Calculated properties

[DFT (r2SCAN)] Ti2IrBe [#225], (331) facet: WF = 3.83 eV
[r2SCAN+rVV10] Cu3NiTe4 [#121]: shear elastic modulus = 9 GPa, modulus of elasticity in tension = 25 GPa
[r2SCAN+rVV10] BaMg2Sb2 [#164]: cell volume per atom = 32.1 Å^3/atom [experimental value: volume 31.92 Å³/atom (diffraction)]
[r2SCAN+rVV10] In4Ga3O9(AsO4) [#148]: formation energy = -1.82 eV/atom